First-principles data

hexagonal Sb₃Y₅ (P6₃/mcm), neutral Y vacancy defect (8-fold site), antimony-rich, 32 atoms/cell | GGA-PBEsol | formation energy -0.4 eV
monoclinic BrClFr₅I₃ (Cm) | r²SCAN | energy of mixing from Fr5Br2I3 and Fr5Cl2I3 in the C2/m structure 0.300 meV/atom
LaZnC (C2/m), Al substituting for Zn, 1 in 8 | r²SCAN | lattice constant a 7.758 Å | lattice constant b 4.017 Å | lattice constant c 8.154 Å | mean distance from the doped site to its 3 nearest neighbours 2.472 Å | change in volume per atom 0.759 %
triclinic Pb₈S₄Se₃Te (P1̄) | HSE | theoretical widest gap near the Fermi level 0.899 eV | theoretical gap between filled and empty levels 0.899 eV
φ-AgIn₂, Au dopant on an In site, site fraction 1/16 | r²SCAN (remark: doubtful: the k-mesh, or the interpolation on it, may be too coarse) | lattice constant a 6.805 Å | lattice constant c 5.775 Å
triclinic Bi₂Cs₂O₅ (P1) | r²SCAN | shear modulus (Hill average) 12.56 GPa | Young's modulus (Hill average) 32.64 GPa | Poisson's ratio (Hill average) 0.299
cubic AgCo₄Ta (F4̄3m), neutral Ag-on-Ta antisite defect, periodic cell with 24 atoms | optB86b-vdW | density of states within about 0.4 eV of the Fermi level 1.322 states/eV per atom | spin polarisation near the Fermi level -54.44 % | net spin moment of the cell 18.58 μB | largest spin moment on one atom 1.309 μB
W2TiMoSe8 (Cm), Ta substituting for W (site 2 of 2), 1 in 4 | HSE06+D3(BJ) | substitution energy -0.8 eV
cinnabar CdTe (P3121), Sc substituting for Cd, 1 in 12 | r²SCAN (remark: doubtful) | substitution energy -0.8 eV
tetragonal Ag₈Pd (I4/mmm) | EAM (force field) | volume 17 Å³ per atom
cubic CaIr₄Y (F4̄3m), neutral H in an interstitial position, 24-atom supercell, referenced to the pure elements | OFR2 (remark: doubtful: it includes the strain energy of another functional's geometry) | formation energy 0.2 eV
TaSn2S4Se2 (Cm) | DFT-LDA | density of states within about 0.2 eV of the Fermi level 0.237 states/eV per atom
tetragonal FeGa₂PtRh₄ (P4/mmm) | PBEsol+DMFT | largest lasting moment of a d shell in the paramagnet 2.758 μB | largest instantaneous moment of a d shell 2.946 μB
monoclinic AgCuLi₃O₄ (Cm) | MACE-MPA-0 (machine-learned potential) (remark: doubtful: the cell and its end members may not have kept one structure) | energy of mixing from Li3Cu2O4 and Li3Ag2O4 in the C2/m structure 13.51 meV/atom
monoclinic Nb₄W₃ (Cm) | GGA-PBEsol | elastic Debye temperature 317.0 K
tetragonal CdGeHgP₄Si (I4̄) | MACE-MPA-0+D3(BJ) (machine-learned potential) | elastic Debye temperature 271.6 K
tetragonal NSZr₄ (I4₁md) | r2SCAN-L | density of states within about 0.4 eV of the Fermi level 0.530 states/eV per atom
rhombohedral BaGaNiPd (R3m), (112̄0) surface, 4.3 Å slab | MGGAC | theoretical band gap 0.0 eV
trigonal Co₂Hf₃Zn₃ (P31m), neutral Co vacancy defect, periodic cell with 24 atoms | GGA-PBEsol | density of states within about 0.4 eV of the Fermi level 0.649 states/eV per atom
tetragonal InMg₂Nb (P4/mmm) | HSE | density of states within about 0.4 eV of the Fermi level 0.283 states/eV per atom
Ca2Nb2O7 (Fd-3m), Ru substituting for Ca, 1 in 8 | r²SCAN | net spin moment of the cell 4 μB | largest spin moment on one atom 2.519 μB
Ti2Al5 (I4/mmm) | v2-sregTM | density of states within about 0.4 eV of the Fermi level 0.688 states/eV per atom
CuAu-type IrNb, Ti dopant on a Nb site, site fraction 1/16 | r²SCAN | density of states within about 0.4 eV of the Fermi level 0.805 states/eV per atom
orthorhombic As₃Ga₃InP (Pmm2), neutral P vacancy defect, periodic cell with 32 atoms | r²SCAN | net spin moment of the cell 1 μB | largest spin moment on one atom 0.115 μB
1T-niobium ditelluride, Bi dopant on a Te site, doped with 5.56% bismuth | rVV10 (remark: doubtful: the cells may differ in a second way, such as a distortion that only some of them made, so their differences needn't come from the stated change) | density of states within about 0.4 eV of the Fermi level 0.530 states/eV per atom
LuCu6O8 (Fm-3m) | HSE | density of states within about 0.4 eV of the Fermi level 0.328 states/eV per atom | shear modulus (Hill average) 44.28 GPa | Young's modulus (Hill average) 120.4 GPa | elastic constant C11 198.0 GPa | elastic constant C12 116.0 GPa | elastic constant C44 46.62 GPa
BaCaMg (I4mm), Ag substituting for Mg, 1 in 9 | r²SCAN | lattice constant a 4.149 Å | lattice constant c 14.50 Å | mean distance from the doped site to its 12 nearest neighbours 3.733 Å | change in volume per atom -1.470 %
B20 ruthenium monosilicide | r2SCAN0 | theoretical widest gap near the Fermi level 1.689 eV | theoretical gap between filled and empty levels 1.689 eV [experiment: band gap = 0.26 eV (electrical transport)]
scandium nickel borocarbide (ScNi₂B₂C), thin (100)-oriented layer, ~8 Å thick, indexed on the ordered crystal's axes | GGA-PBEsol | lattice constant a 3.349 Å | lattice constant b 10.56 Å | mean distance to the nearest neighbour 1.795 Å | height between the outermost atoms 6.757 Å
monoclinic Ga₂La₂Zn (C2/m), neutral H in an interstitial position, 30-atom supercell, referenced to the pure elements | SG4 (remark: doubtful: it includes the strain energy of another functional's geometry) | formation energy -0.9 eV
TiMo2Si2C5 (P3m1) | r2SCAN+D3(BJ)-ATM | density of states within about 0.4 eV of the Fermi level 0.476 states/eV per atom
monoclinic C₄Hf₅N (C2/m), (110) surface, 12.3 Å slab | r²SCAN | surface energy 3.7 J/m²